Computed values

optB88-vdW run on CdI2-type HfSe₂, (0001) in-plane biaxial strain of +0.8% (remark: without LO-TO splitting) finished: ω_max(Γ) = 216 cm^-1
GGA-PBEsol run on orthorhombic B₃PAs₂ (space group Imm2), (100) in-plane biaxial strain of +1.6% finished: total energy per atom referenced to zero strain = 7.631 meV per atom, ⟨σ_∥⟩ (tension positive) = 5.835 GPa
GGA-PBE run on trigonal Al₂GaP₂As (space group P3m1), +2% [112̄0] uniaxial strain, lateral dimensions fixed finished: total energy per atom referenced to zero strain = 3.721 meV per atom, uniaxial tensile stress (negative in compression) = 2.767 GPa
PET-OMat-S (machine-learned potential) run on Ba2PCl (space group R-3m) finished: V/N = 36 Å^3/atom; vs expt.: volume 35.15 Å³/atom (diffraction)
GGA-PBE run on orthorhombic ordered Ga₀.₇₅Al₀.₂₅As (space group Amm2), external pressure of 4 GPa finished: calculated minimum vertical band gap = 0.821 eV; vs expt.: Ga0.75Al0.25As (alloy, F-43m): band gap 1.81 eV (film, 300 K, direct, reflectivity)
PBE+D3(BJ) run on trigonal ordered Ga₀.₆₂₅Al₀.₃₇₅Se (space group P3m1), (0001) in-plane biaxial strain of +1% finished: directional harmonic mean hole mass ⟨1/m_h*⟩⁻¹ = 0.284 mₑ, total energy per atom referenced to zero strain = 1.675 meV per atom, ⟨σ_∥⟩ (tension positive) = 1.081 GPa
GGA-PBE run on Tl₂O, 2D form, under an in-plane biaxial strain of +1.5% finished: total energy per atom referenced to zero strain = 1.977 meV per atom, average in-plane stress σ_2D (+ tensile, − compressive) = 0.547 N/m
PBEsol0 run on rhombohedral ZnGeN₂ (space group R3m), (0001) in-plane biaxial strain of +1.6% finished: calculated band-gap energy = 1.1 eV; vs expt.: unstrained ZnGeN2 (Pna21): band gap 3.3 eV (approximate value)
PBEsol+U run on CdZnSe2 (space group R3m) finished: V/N = 25 Å^3/atom
MACE-MPA-0 (machine-learned potential) run on Fe6CoNi5 (space group P4/mmm) finished: elastic stiffness c44 = 110.3 GPa
GGA-PBE run on Co (space group Fm-3m) finished: cell length a = 3.523 Å, theoretical density = 8.954 g cm⁻³, mean NN distance = 2.491 Å; vs expt.: a = 3.544 Å (γ (β), face-centered cubic), density 8.8 g/cm³ (fcc, 298 K)
GGA-PBEsol run on tetragonal Ba₂SbTaO₆ (space group P4/mmm), external pressure of 8 GPa (remark: doubtful) finished: density of states within about 0.2 eV of the Fermi energy = 0.126 states/eV per atom